DFT results

Crystal, Space group, Case, Functional, Remark, Result, experiment
MoO2I2, C2/c, at 6 GPa, r²SCAN+rVV10, -, distance from O to its farthest first-shell neighbor 1.857 angstrom; relative volume change -10.75 %, -
KBiSTe, R3m, -, GGA-PBEsol, -, average electron effective mass 0.16 m₀, -
Zr2N2Te, "P63/mmc, #194", "+2% (0001) biaxial strain, out-of-plane dimension fixed", r²SCAN, without LO-TO splitting, highest-frequency Γ mode without LO–TO splitting 610 cm^-1, -
SnGe7C4, "P3m1, #156", [11-20] axis strained uniaxially by -0.5%, r²SCAN, -, electronic DOS in a window of about ±0.4 eV centered on the Fermi energy 0.137 states/eV per atom; E(ε) − E(0) 0.182 meV/atom; uniaxial stress (tension positive) -0.804 GPa, -
ScBiS, "P4/nmm, #129", -, vdW-DF3-opt2, -, V/N 23.4 A^3/atom, -
Be2ZnHgS4, P-42m, -, GGA-PBEsol, -, total (electronic + ionic) dielectric constant 10.3, -
RuO2, P42/mnm, -0.75% biaxial strain in the (001) plane, r²SCAN, -, unit cell dimension a 4.447 angstrom; unit-cell edge length c 3.123 angstrom; ρ 7.156 g cm⁻³; mean nearest-neighbor separation 1.925 angstrom; shortest Ru nearest-neighbour distance 1.925 angstrom; distance from Ru to its farthest first-shell neighbor 1.981 angstrom, "unstrained RuO2 (tetragonal, P42/mnm): a = 4.51, c = 3.11 Å, density = 6.97 g/cm³ (relative density)"
L12 Ni3Si, -, [110] axis strained uniaxially by -1%, GFN1-xTB (tight binding), without LO-TO splitting, highest-frequency Γ mode without LO–TO splitting 162 cm^-1, -
MgNi2Al, "P4/mmm, #123", -, GGA-PBEsol, -, electronic DOS in a window of about ±0.2 eV centered on the Fermi energy 0.539 states/eV per atom; Fermi-surface average of vF 4.860 10⁵ m/s; shear modulus (VRH average) 53.64 GPa; modulus of elasticity (Hill average) 140.4 GPa; elastic stiffness coefficient c11 160.3 GPa; elastic stiffness coefficient c12 102.9 GPa, -
Sr3Fe2O5, "Immm, #71", under an applied pressure of 2 GPa, r²SCAN+rVV10, -, electronic DOS in a window of about ±0.2 eV centered on the Fermi energy 0.216 states/eV per atom; spin polarisation near the Fermi level -64.13 %; maximum site-projected spin moment 3.228 μB, "Sr3Fe2O5 (Immm) at ambient pressure: ordered moment = 2.76 μB (for Fe, 1.4 K, neutron powder diffraction)"
Be2Zn3CdSe4Te2, P1, -, r²SCAN, -, total (electronic + ionic) dielectric constant 9.7, -
BaPbTi2O6, "Pmm2, #25", -, MACE-MPA-0 (machine-learned potential), -, formation energy per atom -2.85 eV per atom, -
La2GaAl2Ge, "P-6m2, #187", ε_biax = -0.5% in the (0001) plane, WC, -, calculated band-gap energy 0.00 eV, -
Sc3Zr, "Cmmm, #65", -, r²SCAN, -, electronic DOS in a window of about ±0.2 eV centered on the Fermi energy 1.662 states/eV per atom; Fermi-surface average of vF 2.007 10⁵ m/s; direction-averaged Drude plasma frequency 3.289 eV; directionally averaged resistivity–mean free path product 11.66 10⁻¹⁶ Ω m², -
Sn2GaO, "R3m, #160", -, HSE, without LO-TO splitting, highest-frequency Γ mode without LO–TO splitting 403 cm^-1, -
BaZnGa, P-6m2, -, GGA-PBEsol, doubtful: two programs disagree under PBEsol, room-temperature resistivity 56.7 μΩ-cm, -
Hg2Cd3S2Te3, "Imm2, #44", -, HSE, -, average electron effective mass 0.07 m₀, -
Zr6PtSi2, "P-62m, #189", -, optB88-vdW, -, V/N 20.0 A^3/atom, -
InGaAlAs3, "P3m1, #156", -, GGA-PBEsol, -, "min. optical phonon freq. at Γ (imag. as negative) 43.58 cm^-1; average κL at 300 K 17.30 W/m·K; κL perpendicular to c at 300 K 19.00 W/m·K; lattice contribution to the c-axis thermal conductivity at 300 K 13.87 W/m·K; κl,avg (300 K, no isotope scattering) 17.39 W/m·K", -
BaGeS2, "Pm, #6", -, HSE, -, calculated min. direct gap 1.622 eV, -
K2S, "P42/mnm, #136", -, r²SCAN, -, formation energy per atom -1.15 eV per atom, K2S (Fm-3m): formation enthalpy = -91 kcal/mol (298 K)
Ba3Cd3SbAs2H3, "R3, #146", -, r²SCAN, -, total (electronic + ionic) dielectric constant 17.7, -
Fe2Co3Sn, "P-3m1, #164", -, GGA-PBEsol, -, V/N 12.3 A^3/atom, -
full-Heusler MnCo2Sb, -, -, PBEsol+DMFT, -, maximum dynamically screened moment of a d shell in the paramagnetic state 3.601 μB; largest instantaneous d-electron local moment 3.736 μB, -